First-principles data

face-centered cubic Ir by PBE => atomic volume 14.5 Å³/atom; vs experimental value: volume 14.15 Å³/atom (diffraction)
H4 K2 Pd1 (I4/mmm), point defect V(H)^{0} (2-fold site), 35-atom cell, μ_i = μ_i(pure element) by PBE (remark: doubtful: it includes the strain energy of another functional's geometry) => defect formation enthalpy ΔH_f 0.25 eV
β-Sn, point defect Al(Sn), Al doping level: 12.5% by PBE => unit-cell edge length a 5.860 Å, unit-cell edge length c 3.164 Å, mean distance between the dopant and its 6 nearest neighbours 2.966 Å, relative change in mean atomic volume -4.376 %
CSi3 (P3m1), neutral Si vacancy (next to 1 C), 36-atom cell by r²SCAN => largest displacement of a host atom 0.483 Å
Al1 Ga3 In2 N6 (P3m1), point defect O(N) (site 6 of 6), 1-in-24 replacement by r²SCAN => unit-cell edge length a 3.285 Å, unit-cell edge length c 16.23 Å, mean distance between the dopant and its 4 nearest neighbours 2.060 Å, relative change in mean atomic volume 0.630 %
ordered LiTa0.5Nb0.5O3 (C2) by HSE06@PBE => theoretical E_g 5.74 eV
pyrite-type PdAs2, point defect Sn(As), 1-in-16 replacement by r²SCAN => unit-cell edge length a 6.064 Å, mean distance between the dopant and its 4 nearest neighbours 2.609 Å, relative change in mean atomic volume 1.808 %
AlGa2N3 (Fmm2) by LDA => theoretical smallest direct gap 1.848 eV; vs experimental value: AlGa2N3 (alloy, P63mc): band gap 4.09 eV (film, photoluminescence peak)